Calculated properties

In the lab, AlAs (zinc blende, F-43m) shows a highest zone-centre phonon of 363 cm⁻¹ (Raman). We ran DFT (r2SCAN) on AlAs (aluminum arsenide) (P4$_{2}$/mnm, No. 136) (remark: without LO-TO splitting) and found that its ω$_{max}$(Γ) is 379 cm^-1.
We ran DFT (r2SCAN) on Ba2ZnO2BrCl (Cm) and found that its E$_{form}$ is -2.50 eV/atom.
We ran DFT (PBEsol) on ordered V$_{5}$In$_{0.5}$Ga$_{0.5}$ (C2/m, No. 12) (+2% biaxial strain in the (100) plane, other dimensions held) and found that its lowest zone-center optical phonon frequency (negative if imaginary) is 67.12 cm^-1.
We ran DFT (r2SCAN) on SnZnTi$_{6}$ (Pm$\bar{3}$, No. 200) (on the lattice of Ti6ZnGa) and found that its mean nearest-neighbour (NN) spacing is 2.542 Å and its Sn-site bond length averaged over the 12 nearest neighbours is 2.836 Å.
We ran DFT (r2SCAN) on ZrO$_{2}$ (zirconia) (P4$_{2}$/nmc, No. 137) (remark: doubtful: two programs disagree under PBEsol) and found that its mean nearest-neighbour (NN) spacing is 2.077 Å.
We ran DFT (LDA) on Al$_{2}$Ta (P6/mmm, No. 191) (on the lattice of ZrAl2) and found that its calculated band gap is 0.00 eV.
We ran DFT (PBEsol) on FeN$_{4}$ (iron tetranitride) (P$\bar{1}$, No. 2) (-3% biaxial strain in the (001) plane) and found that its lowest zone-center optical phonon frequency (negative if imaginary) is 346.8 cm^-1.
We ran PET-MAD-S 1.6 (machine-learned potential) on SrCd$_{2}$Br$_{6}$ (P$\bar{6}$2m, No. 189) (remark: without LO-TO splitting) and found that its ω$_{max}$(Γ) is 163 cm^-1.